Simulation summary

[DFT (r2SCAN)] Y₂MgZn₄Al₃ in P-4m2: average volume per atom = 18.9 Å^3/atom
[r2SCAN+U] Cu2ZnIrO6 in P1: average volume per atom = 10.7 Å^3/atom
[DFT (r2SCAN)] Ba₃Bi₂PuO₉ in P-3m1: average volume per atom = 17.3 Å^3/atom
[DFT (r2SCAN)] Ag6W3O8(TeO3)4 in C2/c: average volume per atom = 14.5 Å^3/atom [experiment: volume = 14.41 Å³/atom (293 K, diffraction)]